Simulation summary

## Pb4SSe3 [Pmm2]
rVV10 results
enthalpy of formation: -0.60 eV per atom

## Sb2S3 [#11], free-standing 2D crystal, 1-layer slab
EV93 results
ionization potential: 4.73 eV

## Al5NiCo4 [#123]
MACE-MPA-0 (machine-learned potential) results
frequency of the lowest Γ-point optical mode (negative values denote imaginary frequencies): 100.4 cm^-1

## Bi2AgPt [#164], Sb_Bi center, substituted fraction x = 1/18
DFT (LDA) results
density of electronic states g(E) within roughly 0.4 eV on either side of the Fermi level: 0.385 states/eV per atom

## V3Ta4C7 [#166], P_C center (site 4 of 4), dopant: P, 14.3%
PBEsol+DMFT results
largest persistent d-electron local moment in the paramagnet: 0.287 μB
max. instantaneous d moment: 1.810 μB

## Ti3RhZn2 [P4mm]
HSE12s+SOC results
density of electronic states g(E) within roughly 0.2 eV on either side of the Fermi level: 0.436 states/eV per atom

## GaFe5 (100) surface [#12], film thickness 10.4 Å
PBEsol+DMFT results
largest persistent d-electron local moment in the paramagnet: 2.602 μB
max. instantaneous d moment: 2.794 μB

## SnRh [#194]
DFT-PBEsol results
volume per atom: 18.8 Å³/atom
expt.: SnRh (P213): volume 16.92 Å³/atom (diffraction)

## HfTe (11-20) surface [#187], film thickness 11.1 Å
r²SCAN+SOC results
density of electronic states g(E) within roughly 0.2 eV on either side of the Fermi level: 0.365 states/eV per atom

## SrH4O2I2 [C2/m], neutral H vacancy, 27-atom cell, from the pure elements
N12 results
remark: doubtful: it includes the strain energy of another functional's geometry
formation energy E_f: 2.72 eV

## HfSr2S4 [#55], F_S center (next to 2 Hf), substituted fraction x = 1/16
DFT-HSE06 results
computed largest spacing between adjacent energy levels near the Fermi level: 2.385 eV
computed E_LUMO − E_HOMO: 0.000 eV

## MoCu2Br6 [#148], free-standing 2D crystal, 1-layer slab
rVV10 results
net spin moment: 0.22 μB per atom

## CoFe3Mn (100) surface [#65], film thickness 7.9 Å
DFT-PBEsol results
remark: doubtful
average nearest-neighbor distance: 2.360 Å
slab thickness d between the centres of the outermost atoms: 6.060 Å
minimum distance between any two atoms: 2.225 Å

## IrBaGe (001) surface [#198], film thickness 10.1 Å
DFT-PBEsol results
surface energy γ: 0.87 J m-2

## MoAsP [P1]
PET-OMat-S (machine-learned potential) results
enthalpy of formation: -0.34 eV per atom

## CuCaP2 (100) surface [#63], film thickness 10.2 Å
DFT (LDA) results
density of electronic states g(E) within roughly 0.2 eV on either side of the Fermi level: 0.346 states/eV per atom